## (100)-oriented beta′-TiCu4 surface, film 5.8 angstroms in thickness
DFT-HSE06 results
calculated energy band gap: 0.0 eV

## triclinic CdHg5Te6 (P1, triclinic), neutral vacant Te site (Va_Te) (site 1 of 6), 24-atom supercell, elemental reference states
DFT-HSE06 results
remark: doubtful: it includes the strain energy of another functional's geometry
formation energy: 1.3 eV

## orthorhombic Ir3RhSn2 (Pmn21, orthorhombic)
PET-MAD-S 1.6 (machine-learned potential) results
bulk modulus: 208 GPa

## wolframite-type GaTaO4 (P2/c, monoclinic), H on the O site (H_O) (next to 2 Ga and 1 Ta), on 1 of 16 sublattice sites
DFT-HSE06 results
calculated width of the largest electronic gap close to EF: 3.528 eV
calculated electronic gap between occupied and empty levels: 1.274 eV
total spin magnetic moment of the cell: 1 μB
expt.: undoped GaTaO4 (P2/c): band gap = 4.61 eV (powder, diffuse reflectance)

## monoclinic RbSb (P21/c, monoclinic)
SevenNet-0 (machine-learned potential) results
mean atomic volume: 44 Å3/atom
expt.: volume = 41.24 Å³/atom (293 K, diffraction)

## rhombohedral Hf4O (R-3, rhombohedral), neutral H interstitial (H_i), 30 atoms per supercell
DFT-r2SCAN results
calculated electronic gap between occupied and empty levels: 0.000 eV

## Bi2STeI2, neutral S on the Te site (S_Te) in a sheet, 36 atoms per supercell
DFT-PBEsol results
calculated width of the largest electronic gap close to EF: 1.436 eV
calculated electronic gap between occupied and empty levels: 1.436 eV

## rhombohedral CdNiC2O6 (R-3, rhombohedral), Li on the Ni site (Li_Ni), on 1 of 7 sublattice sites
DD-r2SCANH results
total spin magnetic moment of the cell: 11 μB
maximum local spin moment: 1.763 μB

## (100)-oriented monoclinic Au4Ag3Sn2 surface (C2/m, monoclinic), film 8.7 angstroms in thickness
MS1 results
near-Fermi-level density of states (DOS, window half-width ≈ 0.2 eV): 0.254 states/eV per atom

## B20 FeSi, Zn on the Fe site (Zn_Fe), on 1 of 16 sublattice sites
DFT-PBEsol results
remark: doubtful
ΔE_sub: 1.7 eV

## tetragonal FeRh2Co (I-4m2, tetragonal), neutral vacant Co site (Va_Co), 32 atoms per supercell
optPBE-vdW results
remark: doubtful
total spin magnetic moment of the cell: 30.16 μB

## tetragonal MgLaGa2Al (I-4m2, tetragonal)
DFT-r2SCAN results
near-Fermi-level density of states (DOS, window half-width ≈ 0.2 eV): 0.464 states/eV per atom

## orthorhombic W2PdPt5 (C222, orthorhombic)
DFT-HSE06 results
calculated energy band gap: 0.0 eV

## In2Al5As5Sb2 (Cm), Pb substituting for In (site 2 of 2), 1 in 6
DFT-HSE06 results
calculated electronic gap between occupied and empty levels: 0.000 eV

## tetragonal Hf2Pt9Zn (P4/mmm, tetragonal), Ti on the Hf site (Ti_Hf), on 1 of 8 sublattice sites
DFT-r2SCAN results
near-Fermi-level density of states (DOS, window half-width ≈ 0.4 eV): 0.497 states/eV per atom

## Rb2IrO2F4 (C2/m), (110) surface, 10.3 Å film
DFT-r2SCAN results
calculated energy band gap: 0.3 eV